DFT results

As measured, NiTiO3 (R-3) has a highest zone-centre phonon of 705 cm⁻¹ (powder, Raman spectroscopy). With MS2, we obtain for ilmenite NiTiO3 [R-3] (remark: without LO-TO splitting) a highest-frequency Γ mode without LO–TO splitting of 688 cm-1.
Calculations on rocksalt BaS with DFT (PBEsol) yield a modulus of elasticity in shear (isotropic) of 26.0 GPa, an aggregate Young's modulus of 65.7 GPa, an aggregate Poisson's ratio of 0.265, a C11 of 104 GPa, a C12 of 17.7 GPa and a C13 of 17.7 GPa.
In experiments on PrRu4P12 (Im-3), the bulk modulus is 207 GPa (filled skutterudite). With AM05, we obtain for PrRu4P12 [Im-3] an incompressibility of 181 GPa.
When VYO4 (I41/amd) is measured, the highest zone-centre phonon is 891.1 cm⁻¹ (Raman). With PBE+U, we obtain for wakefieldite (VYO4) (remark: without LO-TO splitting) a highest-frequency Γ mode without LO–TO splitting of 876 cm-1.
Experimentally, KI (Fm-3m) has a = 7.05 Å (298 K). Calculations on B1 KI with r2SCAN+rVV10 yield a length of lattice vector a of 7.006 Å.
With LAK, we obtain for stannite ZnCu2GeSe4 an E_form of -0.47 eV per atom.
Experiment gives IrAs2 (P21/c) an optical gap of 1.0 eV (300 K, direct, approximate). With AM05, we obtain for iridarsenite (IrAs2) a computed band gap of 0.89 eV.
Calculations on Li2GeO3 [Cmc2_1, #36] with r2SCAN+rVV10 (remark: the highest polar mode's) yield a zone-center transverse-optic mode frequency ω_TO of 813 cm-1.
Measurements on GaBO3 (R-3c) find a volume of 8.53 Å³/atom (100 K, diffraction). Calculations on calcite-type GaBO3 with r2SCAN meta-GGA yield a volume per atom of 8.6 A^3/atom.
When Ag5IO6 (R-3c) is measured, a = 5.937, c = 32.147 Å (diffraction). Calculations on Ag5IO6 [R-3c, #167] with PBE0 yield a length of lattice vector a of 5.964 Å and a lattice parameter c of 32.429 Å.
Measurements on CaAl4O7 (C2/c) find a volume of 12.40 Å³/atom (diffraction). With vdW-DF-cx, we obtain for the calcium aluminum oxide CaAl4O7 [C2/c, #15] a volume per atom of 12.5 A^3/atom.
Experiment gives MgO (Fm-3m) a zone-centre LO phonon of 720 cm⁻¹ (B1 (rock-salt), approximate, IR reflectance). With r2SCANh, we obtain for the magnesium oxide MgO a highest Γ phonon frequency (with NAC) of 731 cm-1 and a LO phonon frequency at Γ of 731 cm-1.